Task: estimate the r²SCAN result for Fe2GaMoN in P4/mmm.
Answer: density of states within about 0.2 eV of the Fermi level 0.445 states/eV per atom, spin polarisation near the Fermi level -83.45 % and largest spin moment on one atom 2.246 μB

Task: estimate the BLYP+U result for Cu2InO2ScTe2 in P4mm.
Answer: density of states within about 0.2 eV of the Fermi level 0.327 states/eV per atom

Q: What does HSE give for Ca4ClF7 in Pm?
A: The calculated band gap is 7.5 eV.

Q: What does HSE03 give for LuN2Sc in R3m?
A: The calculated smallest direct gap is 1.458 eV.

As measured, unstrained Ir (Fm-3m) has a volume of 14.15 Å³/atom (diffraction).
Q: What does r²SCAN give for hcp Ir in P63/mmc (biaxially strained by +2.4% in the (11-20) plane)?
A: The volume is 15 Å³/atom.

Q: What does SCAN give for AgAu2Sn in P4/mmm (remark: doubtful: it includes the strain energy of another functional's geometry)?
A: The formation energy is -0.1 eV/atom.

Task: estimate the rSCAN result for Al2BaS4 in I422 (remark: doubtful: it includes the strain energy of another functional's geometry).
Answer: formation energy -1.7 eV/atom

Task: estimate the LDA result for GaB3As3Bi in P3m1 (remark: without LO-TO splitting).
Answer: highest zone-center phonon frequency 663 cm-1

Task: estimate the r²SCAN result for FKRb2Te in P4/mmm.
Answer: lowest optical phonon at the zone centre (negative if imaginary) 53.39 cm⁻¹

Task: estimate the MACE-MPA-0 (machine-learned potential) result for ordered Rb0.5K0.5LiSe in P4mm (biaxially strained by -3% in the (110) plane).
Answer: volume 25 Å³/atom

Task: estimate the PET-OMAD-S (machine-learned potential) result for Pd5Al3 in Cmmm.
Answer: volume 14 Å³/atom

Q: What does PET-OMAD-S (machine-learned potential) give for BaSrCu4O4 in I-4m2?
A: The transverse speed of sound in a polycrystal is 2.032 km/s and the elastic Debye temperature is 274.3 K.

Q: What does LDA give for Ca2IrLaSr in P4/mmm?
A: The formation energy is -0.3 eV/atom.

Task: estimate the GGA-PBEsol result for GaInSe3 in P63/mmc.
Answer: elastic constant C44 26.08 GPa and Poisson's ratio (Hill average) 0.377

Q: What does LDA give for WRu2Ni in P4/mmm?
A: The volume is 13 Å³/atom.

Q: What does PBEsol+DMFT give for TaMoVCrC2 in P4mm?
A: The largest lasting moment of a d shell in the paramagnet is 0.219 μB, the largest instantaneous moment of a d shell is 1.922 μB and the mass enhancement of the quasiparticles is 1.167.

Task: estimate the SevenNet-l3i5 (machine-learned potential) result for Ag2ZrF6 in P-31m.
Answer: volume 17 Å³/atom

In experiments on InTe (Fm-3m), the volume is 29.22 Å³/atom (diffraction).
Task: estimate the r²SCAN+D3(BJ) result for InTe in P-1.
Answer: volume 32 Å³/atom

Q: What does HSE give for cubic antiperovskite CuNNi3?
A: The lowest optical phonon at the zone centre (negative if imaginary) is 165.1 cm⁻¹.

Q: What does vdW-DF-cx give for Hf5Sc in P-62m?
A: The density of states within about 0.2 eV of the Fermi level is 0.686 states/eV per atom.

Task: estimate the rVV10 result for OPt2S5Si2 in Cm.
Answer: volume 20 Å³/atom

Task: estimate the HSE result for Ba3SrAsSbBr2 in Pm.
Answer: calculated band gap 1.6 eV

Q: What does HSE give for F6RbSb in Fm-3m (at the lattice parameters of CsSbF6) (remark: doubtful: two programs disagree under PBEsol)?
A: The mean distance from the Rb site to its 6 nearest neighbours is 2.994 Å.

Q: What does HSEsol give for InGeS in P4/nmm (on the lattice of YGeS)?
A: The calculated band gap is 0.0 eV.